SiC in P63mc by MACE-MPA-0 (machine-learned potential) => atomic volume 10.6 Å³ per atom; vs observed: SiC (51-layer polytype, R3m): volume 10.34 Å³/atom (diffraction)
Mn2NiGaN in P4/mmm by LDA (remark: without LO-TO splitting) => highest Γ-point phonon frequency 698 1/cm
PbTi2SiO8 in P3m1, at 3 GPa by LDA => atomic volume 22.6 Å³ per atom
rhombohedral H2TaNbO6 in R-3, No. 148 by WC => harmonic average of the effective mass of holes over crystal directions 0.760 m0
Li2Zn2AlSb in R3m, +1% uniaxial strain along [0001] by PET-OMAD-S (machine-learned potential) => atomic volume 18.3 Å³ per atom
orthorhombic Ti2ZrHf2N5 in Imm2, No. 44 by PBEsol => atomic volume 10.7 Å³ per atom
rhombohedral PbSi5N8 in R-3m, No. 166, under biaxial strain of +0.75% in the (0001) plane by GFN1-xTB (tight binding) => total energy per atom referenced to zero strain 1.579 meV atom⁻¹, half-trace of the in-plane stress tensor (compression negative) 3.397 GPa
AuSbAsI in R3m by TPSS => near-Fermi-level density of states (DOS, window half-width ≈ 0.2 eV) 0.609 states/eV per atom, average v_F 5.824 10⁵ m/s
ScTaFe2 in Fm-3m by PW91 (remark: doubtful: it includes the strain energy of another functional's geometry) => ΔE_f -0.22 eV/atom
Mo4SSe7 in P3m1 by PBE0@PBE => calculated band-gap energy 1.67 eV
Ir2Au2Ga3Al3 in Pm, +1.6% uniaxial strain along [001] by LDA => lattice parameter a 5.163 angstrom, unit-cell parameter b 4.202 angstrom, cell length c 7.470 angstrom, crystal density 10.95 g/cm3, nearest-neighbor distance averaged over all atoms 2.510 angstrom, shortest Au–neighbor distance in the first coordination shell 2.467 angstrom
Nb3SnS8 in R3m by TPSS => near-Fermi-level density of states (DOS, window half-width ≈ 0.4 eV) 0.513 states/eV per atom
monoclinic Mo2WZrN4 in P2/m, No. 10, under 4.5 GPa pressure by r2SCAN => lattice parameter a 4.975 angstrom, unit-cell parameter b 2.910 angstrom, cell length c 5.757 angstrom, crystal density 10.42 g/cm3, nearest-neighbor distance averaged over all atoms 2.174 angstrom, shortest Mo–neighbor distance in the first coordination shell 2.183 angstrom
monoclinic Ni2Ti2GeSi in P2_1/m, No. 11 by SCAN => calculated band-gap energy 0.00 eV
monoclinic SbBr3 in C2/m, No. 12, uniaxial strain ε = -0.8% along [100] by PBE+D3(BJ) => atomic volume 33.7 Å³ per atom; vs observed: unstrained SbBr3 (P212121): volume 34.39 Å³/atom (diffraction)
Ta6CN2 in P-31m, P-31m order with 33% unlike pairs by r2SCAN => ΔE_f -0.93 eV/atom
orthorhombic Mo2NbTaZr4N8 in Fmm2, No. 42 by PBEsol => atomic volume 10.9 Å³ per atom
Nb3WO8 in P2/m by r2SCAN => shortest Nb–neighbor distance in the first coordination shell 1.998 angstrom, longest Nb bond length in the first coordination shell 2.087 angstrom
tetragonal Zn3MgO4 in I-42m, No. 121, (100) plane strained biaxially by +1.5%, remaining dimensions unchanged by PET-OMat-S (machine-learned potential) => total energy per atom referenced to zero strain 4.452 meV atom⁻¹, half-trace of the in-plane stress tensor (compression negative) 3.720 GPa
orthorhombic Zn2MgO3 in Cmc2_1, No. 36, under biaxial strain of -1.5% in the (001) plane by PBEsol => lattice parameter a 3.213 angstrom, unit-cell parameter b 16.58 angstrom, cell length c 5.263 angstrom, crystal density 4.810 g/cm3, nearest-neighbor distance averaged over all atoms 1.959 angstrom, shortest Zn–neighbor distance in the first coordination shell 1.964 angstrom
trigonal ZnHgSeTe in P3m1, No. 156 by LDA => frequency of the lowest Γ-point optical mode (negative values denote imaginary frequencies) 23.67 1/cm
Zn4S3O in Cm, +2.4% biaxial strain in the (010) plane by PBEsol+D3 => atomic volume 17.5 Å³ per atom
tetragonal Ti2LaNaO6 in I-42m, No. 121, under 2 GPa pressure by PBEsol => lattice parameter a 5.384 angstrom, cell length c 7.775 angstrom, crystal density 5.212 g/cm3, nearest-neighbor distance averaged over all atoms 2.047 angstrom, shortest O–neighbor distance in the first coordination shell 1.940 angstrom, longest O bond length in the first coordination shell 1.944 angstrom
tetragonal CrNbN2 in P4/mmm, No. 123 by r2SCAN => near-Fermi-level density of states (DOS, window half-width ≈ 0.2 eV) 0.435 states/eV per atom, average v_F 6.082 10⁵ m/s, electron spin polarization in an energy window around E_F 12.44 %, maximum atom-resolved spin moment 2.849 μB